formula  symmetry  system  theory  remark  result  experimental value
V$_{2}$MoRu  #123  Ni atom occupying a Ru lattice site (Ni$_{\mathrm{Ru}}$), site fraction 1/8  r2SCAN  -  lattice constant a 4.265 Å; lattice constant c 3.011 Å; mean distance from the doped site to its 8 nearest neighbours 2.612 Å; change in volume per atom -0.544 %  -
In$_{5}$N$_{2}$As$_{2}$Sb  #160  -  r2SCAN  -  lattice constant a 4.040 Å; lattice constant c 51.08 Å; density 6.029 g/cm³; mean distance to the nearest neighbour 2.382 Å; shortest distance between two atoms 2.137 Å  -
Ti$_{3}$VC$_{2}$  #194  W atom occupying a vanadium lattice site (W$_{\mathrm{V}}$), site fraction 1/8  r2SCAN  doubtful  lattice constant a 3.027 Å; lattice constant c 19.08 Å; mean distance from the doped site to its 12 nearest neighbours 2.977 Å; change in volume per atom 2.274 %  -
Hf$_{2}$Zr$_{2}$WC$_{5}$  #160  Na atom occupying a Hf lattice site (NaHf) (site 2 of 2), site fraction 1/6  r2SCAN  -  lattice constant a 3.262 Å; lattice constant c 40.03 Å; mean distance from the doped site to its 6 nearest neighbours 2.447 Å; change in volume per atom 0.825 %  -
Ga4P3As  R3m  Si substituting for Ga (site 6 of 8), 1 in 24  r2SCAN  -  lattice constant a 3.893 Å; lattice constant c 75.97 Å; mean distance from the doped site to its 4 nearest neighbours 2.280 Å; change in volume per atom -0.331 %  -
Rh$_{2}$Al$_{5}$  #194  Cd atom occupying an Al lattice site (CdAl) (next to 6 Al and 6 Rh), site fraction 1/20  r2SCAN  -  lattice constant a 7.949 Å; lattice constant c 7.892 Å; mean distance from the doped site to its 12 nearest neighbours 2.732 Å; change in volume per atom 2.008 %  -
HfFePd$_{6}$  #194  Au atom occupying a Pd lattice site (AuPd) (site 2 of 2), site fraction 1/24  r2SCAN  -  lattice constant a 5.586 Å; lattice constant c 9.043 Å; mean distance from the doped site to its 12 nearest neighbours 2.802 Å; change in volume per atom 0.515 %  -
MgNi$_{2}$AsO$_{6}$  #146  Ag atom occupying a Ni lattice site (AgNi) (site 2 of 2), site fraction 1/8  r2SCAN  -  lattice constant a 4.982 Å; lattice constant c 13.55 Å; mean distance from the doped site to its 6 nearest neighbours 2.134 Å; change in volume per atom 2.386 %  -
Hf$_{2}$FeCo$_{6}$  #12  -  r2SCAN  -  lattice constant a 4.743 Å; lattice constant b 8.068 Å; lattice constant c 6.298 Å; density 10.96 g/cm³; mean distance to the nearest neighbour 2.464 Å; β of the conventional cell 105.5 °  -
CuTa2O6  Immm  -  r2SCAN  -  lattice constant a 7.452 Å; lattice constant b 7.548 Å; lattice constant c 7.563 Å  -
CaYPt$_{4}$In$_{2}$  #187  -  r2SCAN  -  lattice constant a 4.553 Å; lattice constant c 9.038 Å; density 11.66 g/cm³; mean distance to the nearest neighbour 2.808 Å; shortest distance between two atoms 2.726 Å  -
B-Nb2O5  C2/c  V substituting for Nb, 12.5% V  HSE06  -  lattice constant a 12.64 Å; lattice constant b 4.865 Å; lattice constant c 5.559 Å; mean distance from the doped site to its 6 nearest neighbours 1.921 Å; change in volume per atom -1.524 %  -
Ca$_{2}$Au$_{8}$Sn  #2  Pt atom occupying an Au lattice site (PtAu) (site 4 of 4), site fraction 1/24  PBEsol  -  lattice constant a 4.954 Å; lattice constant b 5.664 Å; lattice constant c 8.426 Å; mean distance from the doped site to its 9 nearest neighbours 2.825 Å; change in volume per atom -0.449 %  -
MgPb$_{3}$Sn$_{2}$Te$_{6}$  #2  -  r2SCAN  -  lattice constant a 4.518 Å; lattice constant b 9.060 Å; lattice constant c 10.10 Å  -
HfTi$_{5}$N$_{6}$  #123  O atom occupying a N lattice site (ON) (site 3 of 4), site fraction 1/24  r2SCAN  -  lattice constant a 3.041 Å; lattice constant c 12.90 Å; mean distance from the doped site to its 6 nearest neighbours 2.233 Å; change in volume per atom 0.209 %  -
molybdenum monophosphide  #156  Ta atom occupying a Mo lattice site (TaMo), site fraction 1/18  r2SCAN  -  lattice constant a 3.239 Å; lattice constant c 3.190 Å; mean distance from the doped site to its 6 nearest neighbours 2.481 Å; change in volume per atom 0.523 %  -
Mg2CdHgSe4  P1  Sb substituting for Hg, 1 in 4  r2SCAN  -  lattice constant a 4.299 Å; lattice constant b 7.417 Å; lattice constant c 7.456 Å; mean distance from the doped site to its 4 nearest neighbours 2.905 Å; change in volume per atom 1.180 %  -
Rh$_{2}$Ga$_{2}$Ge  #12  -  r2SCAN  -  lattice constant a 7.164 Å; lattice constant b 4.138 Å; lattice constant c 5.242 Å; density 8.931 g/cm³; mean distance to the nearest neighbour 2.516 Å; mean distance from Ga to its 11 nearest neighbours 2.789 Å  -
NbNi$_{2}$Cu  #59  -  r2SCAN  -  lattice constant a 4.306 Å; lattice constant b 5.211 Å; lattice constant c 4.417 Å; density 9.174 g/cm³; mean distance to the nearest neighbour 2.496 Å; mean distance from Nb to its 12 nearest neighbours 2.607 Å  -
CsCdCl$_{2}$Br  #123  -  PBEsol  -  lattice constant a 5.218 Å; lattice constant c 5.460 Å  -
GaAl$_{5}$As$_{6}$  #115  Ge atom occupying a Ga lattice site (GeGa), site fraction 1/4  r2SCAN  -  lattice constant a 4.028 Å; lattice constant c 17.00 Å; mean distance from the doped site to its 4 nearest neighbours 2.525 Å; change in volume per atom 0.513 %  -
In$_{5}$S$_{7}$  #12  Br atom occupying a S lattice site (BrS) (site 3 of 4), site fraction 1/21  r2SCAN  -  lattice constant a 12.77 Å; lattice constant b 3.802 Å; lattice constant c 11.58 Å; mean distance from the doped site to its 4 nearest neighbours 3.048 Å; change in volume per atom 1.645 %  -
Ga$_{5}$Al$_{3}$PAs$_{7}$  #1  Se atom occupying an As lattice site (SeAs) (site 6 of 7), site fraction 1/14  r2SCAN  -  lattice constant a 4.014 Å; lattice constant b 8.933 Å; lattice constant c 10.60 Å; mean distance from the doped site to its 4 nearest neighbours 2.557 Å; change in volume per atom 0.933 %  -
TiAu$_{2}$  #139  -  r2SCAN  -  lattice constant a 3.434 Å; lattice constant c 8.582 Å  a = 3.419, c = 8.514 Å (C11b)
Mg4Pd2GaAl  P-6m2  -  r2SCAN  -  lattice constant a 4.387 Å; lattice constant c 8.628 Å  -
CuPtF$_{6}$  #148  Bi atom occupying a Pt lattice site (BiPt), site fraction 1/4  r2SCAN  -  lattice constant a 4.966 Å; lattice constant c 14.15 Å; mean distance from the doped site to its 6 nearest neighbours 2.246 Å; change in volume per atom 3.868 %  -
CdZnSSe  #156  Cl atom occupying a S lattice site (ClS) (next to 4 Cd), dopant: Cl, 25%  r2SCAN  -  lattice constant a 4.041 Å; lattice constant c 27.97 Å; mean distance from the doped site to its 4 nearest neighbours 2.842 Å; change in volume per atom 3.017 %  -
La$_{2}$Rh$_{3}$Ge  #194  -  r2SCAN  -  lattice constant a 5.681 Å; lattice constant c 8.162 Å  -
L12-ordered Au$_{3}$Cu  -  Ge atom occupying an Au lattice site (GeAu), site fraction 1/24  r2SCAN  -  lattice constant a 4.010 Å; mean distance from the doped site to its 12 nearest neighbours 2.827 Å; change in volume per atom -0.145 %  -
Pb$_{3}$Zr$_{2}$TiO$_{9}$  #8  Bi atom occupying a Zr lattice site (BiZr), site fraction 1/6  r2SCAN  -  lattice constant a 5.767 Å; lattice constant b 17.38 Å; lattice constant c 4.269 Å; mean distance from the doped site to its 6 nearest neighbours 2.216 Å; change in volume per atom 1.624 %  -
Pt5S4Se5Te  P3m1  -  r²SCAN+D3(BJ)  -  lattice constant a 3.684 Å; lattice constant c 26.03 Å  -
beta-diarsenic tritelluride  #166  -  r²SCAN+D3(BJ)  -  lattice constant a 4.046 Å; lattice constant c 29.77 Å  a = 4.047, c = 29.492 Å (300 K, powder diffraction)